[DFT (r2SCAN)] Ca5EuMn2N6 in #6: largest atomic magnetic moment = 6.45 μB, μ_0M = 0.57 T, spin polarization ratio at the Fermi energy (absolute value) = 100 %, ferromagnetic stabilization energy relative to the lowest competing magnetic order = 16 meV per magnetic atom
[r2SCAN+rVV10] In2Se3 in #167: cell volume per atom = 25.6 Å³/atom [observed: In2Se3 (R-3m): volume 27.85 Å³/atom (diffraction)]
[r2SCAN+U] CuMnTeO6 in #5: calculated band gap = 0.70 eV
[DFT (r2SCAN)] Ca6Zr7Ti(BO3)14 in R-3: calculated band gap = 0.77 eV
[r2SCAN+rVV10] ordered Sr0.5Ca0.5BeO2 (130) surface in #82: surface energy γ = 0.79 J/m^2
[DFT (r2SCAN)] Ni16CuSn3GePTeSe in #107: formation enthalpy = -0.22 eV per atom
[DFT (r2SCAN)] NiPd3Hg2Al3 in #38: D_calc = 10.24 g cm⁻³, formation energy with respect to competing phases = 33 meV/atom, E_coh = 3.79 eV per atom, DOS(E_F) = 0.34 per eV per atom
[hybrid DFT (HSE06)] Sn12Ge4O31S in Fmm2: magnetization M = 0.00 Bohr magnetons per atom